When CuGa5S8 [C2] is calculated with r²SCAN, the phononic thermal conductivity κ$_{ph}$ parallel to the crystallographic a axis at 300 K from the BTE at the r2SCAN level is 9.93 W/m·K, the κ$_{lat}$,b (300 K, BTE, r2SCAN) is 12.31 W/m·K, the phonon thermal conductivity along the c axis at 300 K from r2SCAN Boltzmann transport calculations is 9.72 W/m·K, the thermal-conductivity-weighted median phonon mean free path at 300 K from r2SCAN BTE calculations is 159.0 nm, the isotopically pure average lattice thermal conductivity at 300 K (r2SCAN, BTE) is 10.80 W/m·K and the 4ph scattering rate Γ$_{4ph}$ normalised by the total rate for heat-carrying modes at 300 K (BTE with r2SCAN force constants) is 10.8 %.
We ran r2SCAN+rVV10 on Bi1 Hg8 [#139] and found that its calculated density is 13.22 g cm⁻³, its crystal binding energy relative to isolated atoms is 0.89 eV atom⁻¹ and its D(E$_F$) is 0.35 per eV per atom.
We ran HSE on Ag1 Er1 O2 [#166] (remark: 4f moments left out) and found that its magnetization M is 0.00 Bohr magnetons per atom.
When Co1 Ni1 O6 Sm2 [#14] is calculated with r2SCAN+U, the volume per atom is 11.0 Å^3/atom.
When Cd1 Mg5 O6 [#164] (temperature: 900, bands: hse06, carriers: electrons, doping: 19) is calculated with perturbation theory (r2SCAN), the optical dielectric constant (AMSET input) is 3.4.
When Ba1 Cr2 O4 [#59] (temperature: 300, mass of: Ba, mass: 40.0) is calculated with Boltzmann equation in r2SCAN+U, with Ba's mass set to 40, the r2SCAN+U BTE mode-averaged phonon linewidth normalized by frequency at 300 K with mass substitution on one element is 0.79 %, the off-diagonal fraction of the phonon thermal conductivity at 300 K in an r2SCAN+U BTE calculation with the mass of one atomic species changed is 2.87 %, the τ$_{4ph}$⁻¹/τ$_{tot}$⁻¹ of heat-carrying modes (300 K, BTE, r²SCAN+U, modified mass for one element) is 2.9 % and the phonon mean free path at 50% cumulative lattice thermal conductivity at 300 K (BTE, r2SCAN+U, one element's mass changed) is 61.1 nm.
We ran Boltzmann equation in r2SCAN on stannite-type Cu$_2$HgGeS$_4$ and found that its average κ$_L$ at 300 K (BTE, r2SCAN) is 1.91 W/m·K, its lattice contribution to the thermal conductivity along the least conducting axis at 300 K, calculated by solving the BTE with the r²SCAN functional is 1.18 W/m·K, its r2SCAN Boltzmann-transport lattice thermal conductivity anisotropy (highest/lowest direction) at 300 K is 1.94, its mean relative phonon linewidth at 300 K (BTE, r2SCAN) is 3.55 % and its proportion of κ$_L$ due to wave-like phonon tunnelling at 300 K (Boltzmann equation, r2SCAN) is 6.30 %.
When As1 Cu3 Se4 [#121] is calculated with r²SCAN, the formation energy from the elements is -0.19 eV atom⁻¹. Experimentally, As1 Cu3 Se4 (I-42m) has a formation enthalpy of -150 kJ/mol, or -0.19 eV per atom (at 298 K, by electromotive force measurements).
When Bi2 O1 Ra4 [#107] is calculated with Boltzmann equation in r2SCAN+rVV10, the wave-like tunneling fraction of the lattice thermal conductivity at 300 K from r2SCAN with van der Waals corrections is 8.70 %, the r2SCAN Boltzmann-transport lattice thermal conductivity anisotropy (highest/lowest direction) at 300 K is 1.75, the lattice contribution to the thermal conductivity along the least conducting axis at 300 K, calculated by solving the BTE with the r²SCAN functional is 0.61 W/m·K, the mean relative phonon linewidth at 300 K (dispersion-corrected r2SCAN) is 3.5 % and the average κ$_L$ at 300 K (BTE, r2SCAN) is 0.92 W/m·K.
We ran isotropic Eliashberg theory in PBEsol on La1 Pt3 Si1 [#99] and found that its isotropic Migdal–Eliashberg critical temperature is 1.1 K. As measured, it has a superconducting temperature of 0.6 K.
We ran r²SCAN on Ni1 Pt1 Si2 [#11] and found that its calculated density is 9.51 g cm⁻³, its formation energy ΔE$_{cp}$ relative to the most competing phases is -7 meV atom⁻¹, its crystal binding energy relative to isolated atoms is 5.51 eV atom⁻¹ and its D(E$_F$) is 0.34 per eV per atom.
We ran r²SCAN on the (511) surface of pyrite-type NiS2 [Pa-3] (remark: may be polar) and found that its surface formation energy is 0.76 J/m².
We ran r2SCAN's bands fitted to HSE06's (with spin-orbit coupling) on Cd4 Se5 Zn1 [#82] (temperature: 900, bands: hse06, carriers: electrons, doping: 19) and found that its E$_g$ of the adopted band structure in HSE06 with spin-orbit interaction is 1.53 eV.
We ran G₀W₀@PBEsol on half-Heusler MnPtSn [F-43m] and found that its electron lifetime at 2 eV (G0W0 on PBEsol) is 4.3 fs, its inelastic mean free path λ for electrons at 2 eV from one-shot GW with a PBEsol starting point is 1.4 nm, its inelastic mean free path λ for electrons at 5 eV from one-shot GW with a PBEsol starting point is 1.2 nm, its τ$_h$ at 2 eV (G₀W₀, PBEsol starting point) is 3.9 fs, its inelastic mean free path λ$_h$ for holes at 2 eV from one-shot GW with a PBEsol starting point is 0.9 nm and its λ$_{maj}$/λ$_{min}$ for 2 eV electrons (G0W0/PBEsol) is 7.8.
We ran r2SCAN+rVV10 on K2 Sn1 Te4 Zn1 [#121] and found that its LTC in the direction of easiest heat flow at 300 K from the phonon Boltzmann equation at the r2SCAN level is 2.57 W/m·K.
We ran r2SCAN+rVV10 on Al1 Ca1 Ga1 Se4 [#82] and found that its magnetization M is 0.00 Bohr magnetons per atom.
We ran r²SCAN on Ba1 Hg2 Mg3 [#12] and found that its phonon-limited resistivity along the most conductive direction at 300 K is 29.08 μΩ-cm.
We ran HSE06, on the structure from r2SCAN, of the electrons alone, at long wavelengths on Li3 O12 Ta4 [#1] and found that its birefringence is 0.094 and its refractive index (RI) is 2.145.
When Al2 Ge1 Te1 [#122] is calculated with r2SCAN+rVV10, the phononic thermal conductivity κ$_{ph}$ parallel to the crystallographic a axis at 300 K from the BTE at the r2SCAN level is 24.13 W/m·K, the κ$_{lat}$,b (300 K, BTE, r2SCAN) is 24.13 W/m·K, the phonon thermal conductivity along the c axis at 300 K from r2SCAN Boltzmann transport calculations is 21.68 W/m·K, the thermal-conductivity-weighted median phonon mean free path at 300 K from r2SCAN BTE calculations is 375.8 nm, the isotopically pure average lattice thermal conductivity at 300 K (r2SCAN, BTE) is 24.57 W/m·K and the 4ph scattering rate Γ$_{4ph}$ normalised by the total rate for heat-carrying modes at 300 K (BTE with r2SCAN force constants) is 10.0 %.
We ran r2SCAN+U on double perovskite La$_2$MgMnO$_6$ and found that its integrated intensity of the strongest infrared band is 957 km/mol per formula unit, its total IR intensity per unit volume is 79.19 km/mol per Å³, its strongest IR peak intensity normalized to the sum of all IR intensities is 10 % and its maximum zone-center phonon frequency without the nonanalytic correction is 712 cm^-1.
We ran HSE on LiScSi$_2$O$_6$ pyroxene [#15] and found that its formation energy from the elements is -3.06 eV atom⁻¹.
When Ba4P [R-3m] is calculated with r²SCAN, the volume per atom is 58.2 Å^3/atom.
When an Ag2 Hg1 S3 Sn1 Te1(001) slab [#8] is calculated with r²SCAN, the surface formation energy is 0.25 J/m².
We ran r²SCAN on YPtSb [F-43m] and found that its compression modulus is 108 GPa.